Simulation summary

compound  space group  system  measured  theory  remark  result
GeTe  Pmma  -  GeTe (R3m): optical gap = 0.5 eV  HSE06+D3(BJ)  -  calculated bandgap 0.00 eV
CsCl-type lead monoselenide  -  pressurized to 2 GPa  -  DFT (LDA)  doubtful  mean density of states in a window of roughly ±0.2 eV centred on E_F 0.532 states/eV per atom
orthorhombic monochlorogermane  Cmc21, #36  -  -  PET-OMat-S+D3(BJ) (machine-learned potential)  -  ΔE_f -0.28 eV per atom
orthorhombic Nb6Cr5Ni  Immm, #71  keeping the Nb6Mo5Ni lattice  -  DFT (r2SCAN)  -  bulk modulus B_0 129 GPa
wolframite-type manganese(II) molybdate  -  -  MnMoO4 (C2/m): volume = 14.23 Å³/atom (diffraction)  DFT (PBEsol)  -  V/N 10.9 A^3/atom
Li2CsICl2  I-42m  -  -  PET-MAD-S 1.6 (machine-learned potential)  -  VRH shear modulus G 4.20 GPa; E_VRH 11.72 GPa; elastic stiffness coefficient c11 23.88 GPa; elastic stiffness coefficient c12 14.96 GPa; elastic stiffness coefficient c13 18.11 GPa; elastic stiffness coefficient c33 18.96 GPa
tetragonal Zr3GeO8  I-42m, #121  pressurized to 4.5 GPa  -  HSE06+BSE  -  lowest direct exciton binding energy 0.558 eV; E_opt (first bright exciton) 5.625 eV; BSE refractive index at 589 nm 2.229
monoclinic C4H10F4GeS2  P21/c, #14  pressurized to 4.5 GPa  C4H10F4GeS2 (P21/c) at ambient pressure: volume = 10.28 Å³/atom (120 K, diffraction)  HSE06+D3(BJ)  -  V/N 8.5 A^3/atom
tetragonal copper niobium sulfide  I-42m, #121  -  -  PET-OMAD-S (machine-learned potential)  -  bulk modulus B_0 92 GPa
tetragonal Cu2CdGeTe4  I-4, #82  (001) plane strained biaxially by -4.5%  -  vdW-DF2  -  total energy per atom referenced to zero strain 19.65 meV atom⁻¹; average in-plane normal stress (+ tensile, − compressive) -2.246 GPa
tetragonal Ta5Cr4  I4/mmm, #139  (110) plane strained biaxially by -1%  -  DFT (r2SCAN)  -  lattice strain Δd/d_0 of the (110) planes 1.131 %
PdGaCl6  P-1  -  -  DFT (r2SCAN)  -  V/N 21.5 A^3/atom
tetragonal Al2Ru  P4/mmm, #123  -  -  MN12-SX  -  mean density of states in a window of roughly ±0.4 eV centred on E_F 0.285 states/eV per atom
stannite Cu2CdSnTe4  -  -  a = 6.198, c = 12.256 Å (tetragonal), density = 6.127 g/cm³ (stannite, 300 K, X-ray)  DFT (r2SCAN)  -  lattice parameter a 6.254 Å; lattice parameter c 12.38 Å; density 5.959 g/cm3; ⟨d_NN⟩ 2.645 Å; smallest first-neighbour distance of tellurium 2.585 Å; maximum distance from Te to its first-shell neighbors 2.841 Å
orthorhombic AuLiS  Cmcm, #63  -  -  PET-OMAD-S (machine-learned potential)  -  ΔE_f -0.65 eV per atom
orthorhombic Ti5Hf  Amm2, #38  -  -  PET-OMat-S (machine-learned potential)  -  ΔE_f 0.03 eV per atom
W3Pt  Pm-3n  -  -  WC  -  ΔE_f 0.00 eV per atom
InGaN2  R3m  -  In0.5Ga0.5N (alloy, wurtzite, P63mc): band gap = 1.75 eV (film, 295 K, optical absorption)  AM05  -  calculated bandgap 0.24 eV
monoclinic ScBiSe3  P21/m, #11  -  -  DFT (LDA)  doubtful: it includes the strain energy of another functional's geometry  ΔE_f -1.01 eV per atom
TiTa2VC4  R3m  -  -  DFT (PBEsol)  -  mean density of states in a window of roughly ±0.2 eV centred on E_F 0.383 states/eV per atom
triclinic In2AlGaS4  P1, #1  -  -  PET-OMAD-S (machine-learned potential)  without LO-TO splitting  highest phonon wavenumber at q = 0 (without LO–TO splitting) 456 1/cm
cubic perovskite strontium ferrate(IV)  Pm-3m, #221  -  SrFeO3 (Pm-3m): band gap = 0.0 eV (film, ellipsometry)  hybrid DFT (HSE06)  -  calculated bandgap 0.00 eV
monoclinic CoNiAlSi2  P21/m, #11  -  -  HSE12s  -  calculated bandgap 0.00 eV
rhombohedral Au2InSn  R3m, #160  -  -  DFT (LDA)  doubtful  mean density of states in a window of roughly ±0.4 eV centred on E_F 0.382 states/eV per atom
monoclinic BaCaGeS4  P21/m, #11  [100] axis strained uniaxially by -2%  -  GW (G0W0@r2SCAN)  -  calculated direct band gap 4.442 eV
cubic ErPtSb  F-43m, #216  -  -  rMS-RPBEl  -  calculated bandgap 0.00 eV
monoclinic Ni4SiGe3  Pm, #6  -  -  DFT (r2SCAN)  -  V/N 12.9 A^3/atom
tetragonal MgPt5Sn  P4/mmm, #123  -  -  TASK  -  mean density of states in a window of roughly ±0.2 eV centred on E_F 0.593 states/eV per atom
monoclinic Co4Ni3Cu  P2/m, #10  [010] axis strained uniaxially by -2%  -  EAM (force field)  -  total energy per atom referenced to zero strain 3.046 meV atom⁻¹; uniaxial stress (tension positive) -4.573 GPa
hexagonal Ba5Ga5Sn  P-6m2, #187  (0001) biaxial strain, ε_∥ = +2.4%, ε_⊥ = 0  -  PET-OMat-S (machine-learned potential)  -  total energy per atom referenced to zero strain 6.793 meV atom⁻¹; average in-plane normal stress (+ tensile, − compressive) 1.271 GPa
monoclinic benzene (C6H6)  P21/c, #14  -  -  DD-PBE0  -  calculated direct band gap 7.130 eV
Cd3Be2Se4Te  R3m  +3% uniaxial strain along [0001], other dimensions held  -  DFT (r2SCAN)  -  total energy per atom referenced to zero strain 8.261 meV atom⁻¹; uniaxial stress (tension positive) 3.423 GPa